RhCrNaO4 [Imma]
functional: PBE+U
max. atomic spin moment m_s: 2.940 μB

AlFeBi2O6 [R3], +2.4% biaxial (11-20) strain at constant perpendicular cell length
functional: DFT (PBE)
max. atomic spin moment m_s: 3.919 μB
total energy per atom referenced to zero strain: 8.142 meV/atom
mean in-plane stress σ_∥ (positive = tensile): 4.439 GPa

NbTiO4 [I-4m2], uniaxial strain ε = +1.6% along [110]
functional: HSE06 hybrid DFT
max. atomic spin moment m_s: 0.614 μB

LiFeAs2O7 [C2], on the lattice of LiScAs2O7
functional: vdW-DF-C09
max. atomic spin moment m_s: 4.012 μB
observed: unstrained LiFeAs2O7 (C2): ordered moment = 4.28 μB (for Fe, incommensurate spiral structure, neutron powder diffraction)

NiMn5O8 [P1]
functional: PBE+U
max. atomic spin moment m_s: 4.550 μB

TaVO4 [R-3m]
functional: r2SCAN meta-GGA
max. atomic spin moment m_s: 1.925 μB

Cr2TiGe6 [C222], -1.5% biaxial strain parallel to (001)
functional: DFT (PBEsol)
max. atomic spin moment m_s: 1.149 μB

VCs2F6 [Cmcm]
functional: PBE+U
max. atomic spin moment m_s: 0.980 μB

WCoBa2S6 [Fm-3m], pressure: 8 GPa
functional: AM05
max. atomic spin moment m_s: 0.625 μB

LiCoPO4 [Pnma]
functional: HSE06 hybrid DFT
max. atomic spin moment m_s: 2.743 μB
observed: ordered moment = 3.35 μB (olivine, for Co)

Cr2Bi2Cs2O7 [C2/m]
functional: PBE+U
max. atomic spin moment m_s: 2.800 μB

Zr2EuBaO6 [P4/mmm]
functional: DFT (PBEsol)
max. atomic spin moment m_s: 6.644 μB